Calculated properties

When Sc₃GaN₄ (scandium gallium nitride) (P6₃mc) is calculated with DFT-PBE, the calculated Eg (direct) is 0.968 eV.

When Al₄SbAs₃ (P4̄3m) is calculated with r²SCANh, the calculated Eg (direct) is 1.566 eV.

We ran HSE06@PBE on lead(II) tellurite (PbTeO₃) (P2₁/m) (uniaxial [010] strain of -2%) and found that its calculated Eg (direct) is 3.476 eV.

We ran DFT-PBE on delafossite CuAlO2 (R-3m) and found that its calculated Eg (direct) is 2.607 eV.

When Ca₃SnI₈ (calcium tin iodide) (P3m1) ((0001) in-plane biaxial strain of +1%) is calculated with DFT (LDA), the calculated Eg (direct) is 2.098 eV.

When Ga₂InN₃ (gallium indium nitride) (P3̄m1) is calculated with GW (G0W0@PBE), the calculated Eg (direct) is 1.735 eV.

We ran GLLB-SC on MgZnO₂ (magnesium zinc oxide) (P4/mmm) ((100) in-plane biaxial strain of -0.75%) and found that its calculated Eg (direct) is 4.115 eV. As measured, MgZnO2 (alloy, P63mc) has a band gap of 4.5 eV (film).

We ran GW (G0W0@LDA) on cubic lithium sulphide ((110) in-plane biaxial strain of +1.2%) and found that its calculated Eg (direct) is 5.857 eV.

We ran DFT-PBE on a 2D slab of Hf₄P₂Se₃OCl₂ and found that its calculated Eg (direct) is 0.375 eV.

We ran GW (G0W0@LDA) on zinc-blende InP (F-43m) (+1.5% uniaxial strain along [110]) and found that its calculated Eg (direct) is 1.066 eV. Measurements on unstrained InP (F-43m) find a band gap of 1.35 eV (300 K).

When tantalum dioxide fluoride (TaO₂F) (P4₂/mmc) (at 3 GPa) is calculated with HSE06@PBE, the calculated Eg (direct) is 4.394 eV. In experiments on TaO2F (Pm-3m) at ambient pressure, the optical gap is 4.1 eV (powder, diffuse reflectance).

We ran GW (G0W0@PBEsol) on GeSiO₄ (Cmmm) ((001) in-plane biaxial strain of +2%) and found that its calculated Eg (direct) is 5.265 eV.

We ran SCAN on SrCO3 (Pnma) and found that its calculated Eg (direct) is 5.096 eV.

When rock-salt MgS (Fm-3m) (at 2.5 GPa) is calculated with GW (G0W0@PBE), the calculated Eg (direct) is 5.308 eV.

We ran HSEsol on a 2D slab of MoSSe and found that its calculated Eg (direct) is 2.257 eV.

When BaSrPbSnO6 (P3m1) is calculated with DFT-HSE06, the calculated Eg (direct) is 3.061 eV.